DFT results

HSE predicts that MgIn2O4 in Cm, monoclinic has a computed least direct gap of 2.91 eV and a computed band gap with spin-orbit coupling of 2.91 eV. r²SCAN gives MgPdO3 in R3c, rhombohedral a computed least direct gap of 1.01 eV. r²SCAN gives K6U5O15(AsO4)2 in P2_1/c, monoclinic a computed least direct gap of 2.13 eV and a computed band gap with spin-orbit coupling of 1.75 eV. HSE gives K2FeF5·H2O in C2/c, monoclinic a computed least direct gap of 5.13 eV. HSE predicts that Ra2CrTaO6 in Fm-3m, cubic has a computed least direct gap of 4.19 eV and a computed band gap with spin-orbit coupling of 4.11 eV. HSE predicts that Sr3Cu2Fe2O5S2 in I4/mmm, tetragonal has a computed least direct gap of 2.32 eV. HSE predicts that LiAgCeCl6 in P-31c, trigonal has a computed least direct gap of 2.20 eV, a computed band gap with spin-orbit coupling of 2.04 eV and a computed least direct gap with spin-orbit coupling of 2.04 eV. r2SCAN+rVV10 gives Ca3Sn2S7 in Ima2, orthorhombic a computed least direct gap of 2.50 eV and a computed band gap with spin-orbit coupling of 2.47 eV. HSE predicts that PbCH5SBr3 in Pm, monoclinic has a computed least direct gap of 2.46 eV, a computed band gap with spin-orbit coupling of 1.23 eV and a computed least direct gap with spin-orbit coupling of 1.24 eV. r2SCAN+U predicts that PbCrF5 in C2/c has a computed least direct gap of 3.27 eV and a computed band gap with spin-orbit coupling of 3.20 eV. HSE predicts that SrNb2V2O11 in Cm, monoclinic has a computed least direct gap of 3.70 eV and a computed band gap with spin-orbit coupling of 3.68 eV. Measurements on SrNb2V2O11 (Cm) find a band gap of 2.01 eV (powder, UV-vis diffuse reflectance). HSE predicts that Rb3NaCu2F9 in P-3m1 has a computed least direct gap of 1.04 eV.